type-I clathrate Ba4Si23: calculated and measured properties

Bulk modulus. Calculations give 81.2 GPa with DFT-r2SCAN. Experiment gives 93 GPa (clathrate, 298 K, XRD) and 67 GPa (Type I clathrate, neutron diffraction).

Band gap. Calculations give 0.00 eV with DFT-r2SCAN. In the lab it is 0 eV (a metal, no gap).

Debye temperature. Calculations give 422 K with DFT-r2SCAN. Measurements give 370 K (clathrate type-I, calorimetric, heat capacity).

Thermal expansion at 300 K. Calculations give 14.25 10⁻⁶/K with r²SCAN, quasi-harmonic to first order and 16 10⁻⁶/K with DFT-r2SCAN. Experiment gives 12 10⁻⁶/K (type I clathrate, 298 K).